WC predicts that SrPbCr2O8 [I-4m2] (remark: doubtful: it includes the strain energy of another functional's geometry) has a formation energy per atom of -2.06 eV atom⁻¹.
GGA-PBEsol predicts that Ca2LiZn3Al4 [P-4m2] has a formation energy per atom of -0.22 eV atom⁻¹.
GGA-PBEsol gives Hf2Si [I4/mcm] a formation energy per atom of -0.80 eV atom⁻¹. When Hf2Si (I4/mcm) is measured, the formation enthalpy is -190 kJ/mol (298 K).
GGA-PBEsol predicts that AgCo2GaTe4 [I-42m] (remark: not the ground state; doubtful) has a formation energy per atom of 0.03 eV atom⁻¹.
r²SCAN gives MgFe2O3 [Immm] a formation energy per atom of -1.85 eV atom⁻¹.
rev-vdW-DF2 gives Mn5Al6 [Immm] (remark: doubtful: it includes the strain energy of another functional's geometry) a formation energy per atom of -0.19 eV atom⁻¹.
PET-OMat-S (machine-learned potential) predicts that Cu3SbTe4 [Pmm2] (Amm2 configuration) has a formation energy per atom of -0.03 eV atom⁻¹.
LAK gives La3RhPd2Ga3 [P-62m] (remark: doubtful: it includes the strain energy of another functional's geometry) a formation energy per atom of -0.83 eV atom⁻¹.
SevenNet-l3i5+D3(BJ) (machine-learned potential) gives CdSbO2F [P2_1/m] a formation energy per atom of -1.60 eV atom⁻¹.
MACE-MPA-0 (machine-learned potential) predicts that Tl2CdPbS4 [I-42m] has a formation energy per atom of -0.29 eV atom⁻¹.
PET-OMAD-S (machine-learned potential) predicts that Al5N2As2Sb [R3m] has a formation energy per atom of -0.33 eV atom⁻¹.
OFR2 gives Na2InScSe4 [I-4] a formation energy per atom of -1.17 eV atom⁻¹.
HSE06+D3(BJ) predicts that Nb2Ta2S7Te [Pm] has a formation energy per atom of -1.17 eV atom⁻¹.
r2SCAN+SOC gives Lu5BiSe4 [Immm] (remark: doubtful: it includes the strain energy of another functional's geometry) a formation energy per atom of -1.56 eV atom⁻¹.
GGA-PBEsol gives Cd2Hg4S3Se3 [P3m1] a formation energy per atom of -0.31 eV atom⁻¹.
SevenNet-0 (machine-learned potential) predicts that SnSi2O6 [C222] (ordered C222 structure with 33% unlike-atom pairs) has a formation energy per atom of -2.30 eV atom⁻¹.
HSE predicts that NbRu2In [Fm-3m] has a formation energy per atom of -0.52 eV atom⁻¹.
GGA-PBEsol gives Cd3Mg5S4Se4 [P3m1] a formation energy per atom of -1.04 eV atom⁻¹.
HSE gives Ti2Au2C [R-3m] a formation energy per atom of -0.63 eV atom⁻¹.
BEEF-vdW gives YZn3Al2 [Cmmm] a formation energy per atom of -0.25 eV atom⁻¹.
PET-OMat-S (machine-learned potential) predicts that CuGa4AlTe8 [P-42m] has a formation energy per atom of -0.33 eV atom⁻¹.
MS1 predicts that Ni8Ge [I4/mmm] (remark: doubtful: it includes the strain energy of another functional's geometry) has a formation energy per atom of -0.11 eV atom⁻¹.
MACE-MPA-0 (machine-learned potential) gives Al4Sb3Se [Cmmm] a formation energy per atom of -0.11 eV atom⁻¹.
GGA-PBEsol gives Rh5Pd4 [I4/mmm] a formation energy per atom of 0.10 eV atom⁻¹.
DFT-LDA gives Fe2Au6Ag [C2/m] (remark: doubtful: it includes the strain energy of another functional's geometry) a formation energy per atom of 0.15 eV atom⁻¹.
SCAN gives Mg3Y4Ag [P4/mmm] (remark: doubtful: it includes the strain energy of another functional's geometry) a formation energy per atom of -0.20 eV atom⁻¹.
DFT-LDA predicts that Sn2STe [P4/mmm] has a formation energy per atom of -0.31 eV atom⁻¹.
LAK predicts that Ge2ZrSnO6 [P4/mmm] has a formation energy per atom of -1.72 eV atom⁻¹.
PET-OMat-S (machine-learned potential) predicts that Hf3TiRh4Si4 [Pm] has a formation energy per atom of -1.05 eV atom⁻¹.
GGA-PBEsol gives BaNbP2 [R-3m] a formation energy per atom of -0.85 eV atom⁻¹.
DFT-LDA gives scheelite-type CaMoO4 [I41/a] (remark: doubtful: it includes the strain energy of another functional's geometry) a formation energy per atom of -3.03 eV atom⁻¹. Measurements on it find a formation enthalpy of -1546 kJ/mol (298 K, Kubaschewski's thermochemical tables).
r²SCAN predicts that Cd3ZnS2Se2 [R-3m] (remark: doubtful: it includes the strain energy of another functional's geometry) has a formation energy per atom of -0.64 eV atom⁻¹.